Calculated properties

Calculations on Pt3LiB in #189 with r²SCAN yield a volume of 15 Å³ per atom. In experiments on it, the volume is 13.63 Å³/atom (diffraction).
With r²SCAN, we obtain for tetragonal YOF a density of 5.14 g/cm³, an energy above competing phases of 17 meV/atom and a cohesive energy of 6.81 eV/atom. Measurements on YOF (phase not stated) find a density of 5.18 g/cm³.
With r²SCAN+rVV10, we obtain for ordered CdIn0.75Ga1.25S4 in #81 a density of 4.16 g/cm³, an energy above competing phases of 25 meV/atom and a cohesive energy of 3.58 eV/atom.
Calculations on inverse perovskite TlCa3N with r²SCAN+rVV10 yield a formation energy of -0.8 eV per atom.